Crystal, Symmetry, Case, experiment, Method, Remark, Result
C14H24N2NiO15P4, C2/c, at 0.5 GPa, -, HSE06, -, calculated band gap 4.1 eV
SrPb2Hf3O9, Cmmm, -, -, SOGGA11-X, -, calculated Eg^dir 6.316 eV
YbMn2Ge2, I4/mmm, "+1.6% biaxial strain in the (001) plane, other dimensions held", "YbMn2Ge2 (I4/mmm): ordered moment = 3.03 μB (for Mn, at 10 K, by neutron diffraction, on a powder)", LDA+SOC, not the ground state; 4f moments left out, DOS within ~0.2 eV of EF 0.810 states/eV per atom; highest spin moment of any atom 2.420 μ_B; highest atom-resolved orbital moment mL in absolute value 0.022 μ_B
As4Te3, R-3m, -1.6% biaxial strain in the (0001) plane, -, HSE06, doubtful, DOS within ~0.2 eV of EF 0.098 states/eV per atom
Zr2WRu3Si3, Amm2, +1.5% biaxial strain in the (001) plane, -, SG4, -, cell volume per atom 15 Å^3/atom
ThTlLiSe3, Cmcm, -, -, MACE-MPA-0 (machine-learned potential), -, enthalpy of formation -1.3 eV atom⁻¹
CoIn4, Im-3m, -, -, PET-OMat-S (machine-learned potential), -, cell volume per atom 23 Å^3/atom
HfZr5O6, P-62m, -, -, r2SCAN, -, calculated band gap 0.0 eV